Computed values

| formula | symmetry | system | theory | remark | result | measured |
|---|---|---|---|---|---|---|
| In2AlP2Sb | Cm | - | mBJ | - | calculated largest energy gap near the Fermi level 1.409 eV; calculated energy of the lowest unoccupied state relative to the highest occupied state 1.409 eV | - |
| Ga3LaNi | I4mm | Al atom occupying a Ga lattice site (6-fold site), site fraction 1/15 | DFT (r2SCAN) | - | DOS within ~0.4 eV of E_F 0.470 states/eV per atom | - |
| LaRuGe | P4/nmm | (100) surface, 12.9 Å film | HISS | - | work function Φ 3.16 eV | - |
| La6IrTe2 | P31m | neutral Te vacancy, 27-atom cell | r2SCAN+D3(BJ) | - | DOS within ~0.4 eV of E_F 1.049 states/eV per atom | - |
| NaPSe3 | P-1 | - | DFT (r2SCAN) | - | calculated largest energy gap near the Fermi level 1.337 eV; calculated energy of the lowest unoccupied state relative to the highest occupied state 1.337 eV | - |
| HfMoO4(100) surface | Cmmm | film 6.7 angstroms in thickness | DFT-PBEsol | doubtful | work function Φ 4.79 eV | - |
| Ag2Al2Co | I4mm | - | PET-OMat-S (machine-learned potential) | - | Hill-averaged shear modulus G_H 34.23 GPa; VRH-averaged elastic modulus E 92.82 GPa; stiffness matrix element C11 139.6 GPa; stiffness matrix element C12 94.19 GPa; stiffness matrix element C13 99.41 GPa; stiffness matrix element C33 110.8 GPa | - |
| O4SbV | I41/a | - | TM | - | effective mass of electrons 0.85 m_e | - |
| Ti7AlO12 | P1 | - | DFT (r2SCAN) | - | formation energy from the elements -3.13 eV atom⁻¹ | - |
| In2IrMg4Pd | P-6m2 | neutral Ir monovacancy, relative to the pure elements, supercell of 32 atoms | DFT-PBEsol | - | formation energy 1.55 eV | - |
| ordered Cd0.2Zn0.8Se0.2Te0.8 | Cm | neutral antisite Cd on the Te sublattice (site 4 of 4), simulation box of 30 atoms | hybrid DFT (HSE06) | - | calculated largest energy gap near the Fermi level 0.893 eV; calculated energy of the lowest unoccupied state relative to the highest occupied state 0.000 eV | - |
| chalcopyrite AgInS2 | I-42d | - | r2SCANh | - | calculated largest energy gap near the Fermi level 1.410 eV; calculated energy of the lowest unoccupied state relative to the highest occupied state 1.410 eV | band gap = 1.9 eV (chalcopyrite, 298 K, low-temperature form) |
| SrZn2(10-10) surface | P63/mmc | film 5.0 angstroms in thickness | HSE12s | - | work function Φ 2.46 eV | - |
| CaIrYZn | C2 | - | r2SCAN+SOC | - | calculated VBM–CBM gap 0.00 eV | - |
| CuH6IrK2 | P-3m1 | - | MACE-MPA-0 (machine-learned potential) | without LO-TO splitting | highest optical phonon frequency at Γ 1886 cm-1 | - |
| Cu2In | Cmcm | (001) surface, 6.4 Å film | DFT (r2SCAN) | - | ⟨d_NN⟩ 2.583 Å; slab thickness between the outermost nuclei 4.917 Å; shortest interatomic distance 2.497 Å | - |
| Ga3Zr5(101) surface | I4/mcm | film 7.2 angstroms in thickness | hybrid DFT (HSE06) | doubtful: it includes the strain energy of another functional's geometry | specific surface energy 1.80 J/m^2 | - |
| GeO4Zn2 | R-3 | neutral O monovacancy (site 2 of 4), relative to the pure elements, supercell of 42 atoms | r2SCAN+D3(BJ) | - | formation energy 4.11 eV | - |
| AlNbO6Sr2 | Fm-3m | Sn atom occupying a Nb lattice site, site fraction 1/4 | DFT (r2SCAN) | doubtful | substitution energy E_sub 6.45 eV | - |
| As6Ga6InSb | Cm | Sn atom occupying a Ga lattice site (site 5 of 6), site fraction 1/18 | DFT (LDA) | doubtful: it includes the strain energy of another functional's geometry | substitution energy E_sub 1.09 eV | - |
| As2B5N3 | Cm | - | DFT-PBEsol | - | formation energy from the elements -0.26 eV atom⁻¹ | - |
| Mo3ReS10W | Cm | two-dimensional (2D) nanosheet, 1L nanosheet | rVV10 | - | calculated VBM–CBM gap 0.00 eV | - |
| In4Al3Sb7 | Cm | neutral O interstitial, 42-atom cell, from the pure elements | r2SCAN+rVV10 | doubtful: it includes the strain energy of another functional's geometry | formation energy -2.25 eV | - |
| Pt2ScSi2 | P4/nmm | Ti atom occupying a Sc lattice site, site fraction 1/8 | DFT (r2SCAN) | - | cell parameter a 3.881 Å; cell length c 10.65 Å; mean distance between the dopant and its 16 nearest neighbours 3.143 Å; relative change in volume per atom -0.785 % | - |
| Cu3In | I4/mmm | (100) surface, 7.6 Å film | DFT (LDA) | doubtful | DOS within ~0.2 eV of E_F 0.331 states/eV per atom | - |
| InPSr | P4/nmm | - | DFT (r2SCAN) | - | cell parameter a 4.349 Å; cell length c 9.237 Å; density 4.437 g cm⁻³; ⟨d_NN⟩ 2.661 Å; shortest interatomic distance 2.453 Å | - |
| GeHf3Si2Ti3 | P31m | Ta atom occupying a Hf lattice site, site fraction 1/9 | r2SCAN+SOC | - | DOS within ~0.4 eV of E_F 0.522 states/eV per atom | - |
| Li3VF6 | C2/c | neutral Li vacancy (site 5 of 5), 60-atom cell, from the pure elements | DFT (r2SCAN) | - | formation energy 3.72 eV | - |
| AgMg4SrZn2 | R-3m | Cd atom occupying an Ag lattice site, 25% Cd substitution | r2SCAN-L | - | DOS within ~0.4 eV of E_F 0.423 states/eV per atom | - |
| K3H2F | Immm | (100) surface, 7.7 Å film | DFT-PBEsol | - | E_vac − E_CBM 0.77 eV | - |
| GeZr2(10-10) surface | P-62m | film 12.8 angstroms in thickness | DFT-PBEsol | - | DOS within ~0.2 eV of E_F 0.928 states/eV per atom | - |
| CoSSb | P21/c | - | DFT (r2SCAN) | - | cell volume per atom 17.0 Å³/atom | CoSSb (Pmn21): volume = 17.15 Å³/atom (diffraction) |